First-principles data

## In8MoP7F48 (101) surface (P-1)
DFT (r2SCAN) results
surface energy σ: 0.07 J/m²

## VCrO4-III (011) surface
r2SCAN+U+rVV10 results
surface energy σ: 1.23 J/m²

## Cu3SiS4 (Pmn2_1)
hybrid DFT (HSE06) results
mass per unit volume: 4.03 g/cc

## ScRh2Sn2 (Pmmn)
DFT (r2SCAN) results
mean formation energy of a set of vacancies: 1.23 eV

## RuCoSrO5 (C2/c)
r2SCAN+U results
volume per atom: 12.9 A^3/atom

## Bi6Ca4O13 (Amm2), Ni_{i}
the study of a defect (r2SCAN, against HSE06's band edges) results
defect formation energy for a midgap Fermi level, minimized over the allowed atomic chemical potentials: 0.97 eV
ΔE_f of the interstitial (E_F at mid-gap, μ of the pure element): 0.87 eV

## W2AuTmO8 (010) surface (P2/c)
HSE06, as a correction to r2SCAN results
remark: 4f levels left out
EA (HSE06): 4.74 eV
ionisation energy (IE) of the most stable crystal face calculated with HSE06: 7.71 eV

## Hf5YN6 (C2/m)
DFT (r2SCAN) results
hydrogen adsorption energy calculated with the r²SCAN functional: -0.70 eV
nitrogen adsorption energy calculated with the r²SCAN functional: -0.04 eV
r²SCAN adsorption energy difference ΔE_H* − ΔE_N*: -0.66 eV

## AlNbRu2 (Fm-3m)
r2SCAN+rVV10 results
mass per unit volume: 9.24 g/cc
energy relative to competing phases: -184 meV/atom
E_coh: 6.71 eV per atom
total DOS at the Fermi energy: 0.04 per eV per atom

## Zn2Na2Se3 (20-1) surface (C2/c)
r2SCAN+rVV10 results
E_vac − E_VBM: 4.87 eV

## GaZn2CuS4 (I-4)
DFT (r2SCAN) results
mass per unit volume: 4.27 g/cc
energy relative to competing phases: 5 meV/atom
E_coh: 3.53 eV per atom

## ZnCd2S3 (100) surface (Imm2)
DFT (r2SCAN) results
E_vac − E_VBM: 6.25 eV

## Sc4PS2 (Cmcm)
DFT (r2SCAN) results
bulk elastic modulus: 101 GPa

## TaV2C (C2221)
DFT (r2SCAN) results
volume per atom: 12.8 A^3/atom

## Ra3Y4O9 (R-3)
r2SCAN+rVV10 results
formation energy from the elements: -3.47 eV per atom

## Nb5Ta3Na3K5O24 (P1)
hybrid DFT (HSE06) results
calculated bandgap energy: 3.56 eV

## Heusler GaFeCo2, double counting: fixed, kelvin: 600
r2SCAN+DMFT at 600 K with a fixed double counting, paramagnetic results
DMFT spectral gap in the paramagnetic state: 0.0 eV
largest screened local moment along one axis from paramagnetic DMFT: 2.61 μ_B
largest DMFT instantaneous on-site magnetic moment (z component): 2.82 μ_B
observed: GaFeCo2 (Fm-3m): band gap 0 eV (metallic, no gap)

## ordered PbSe0.5S0.5 (R-3m)
hybrid DFT (HSE06) results
hole Fermi surface complexity factor (HSE06): 2.1
smallest principal hole effective mass (HSE06): 0.09 m₀
HSE06-calculated hole mass m_h along the highest-mass direction: 0.10 m₀
minimum vertical separation between the two highest valence bands near the VBM (HSE06): 1.59 eV
assured HSE06 complexity factor for holes: 0.8
assured hole DOS mass m_dh calculated with the HSE06 hybrid functional: 0.08 m₀

## Sn2K2Se5 (C2/c)
r2SCAN+rVV10 results
mass per unit volume: 4.42 g/cc
energy relative to competing phases: -7 meV/atom
E_coh: 3.34 eV per atom

## K3TlTe2O6 (11-22) surface (P-3)
DFT (r2SCAN) results
surface energy σ: 0.22 J/m²

## PrInO3 (Pnma)
DD-RSH-CAM results
remark: 4f levels left out
calculated DD-RSH-CAM direct–fundamental gap difference E_g,dir − E_g: 0.00 eV

## 3R-WS2 (R3m), start: r²SCAN
G0W0 from r2SCAN results
lowest direct r2SCAN+G0W0 bandgap: 2.32 eV
lowest direct bandgap relative to the fundamental bandgap (one-shot GW from r2SCAN): 0.72 eV
observed: smallest direct gap 2.06 eV (3R, 77 K, A exciton transition energy, exciton binding not added)

## Ag2BaF4 (I4_1/a)
DFT (r2SCAN) results
mass per unit volume: 5.79 g/cc
energy relative to competing phases: 46 meV/atom
E_coh: 4.02 eV per atom

## Si3TeS2 (P3m1)
vdW-DF3-opt2 results
mass per unit volume: 3.75 g/cc
energy relative to competing phases: 382 meV/atom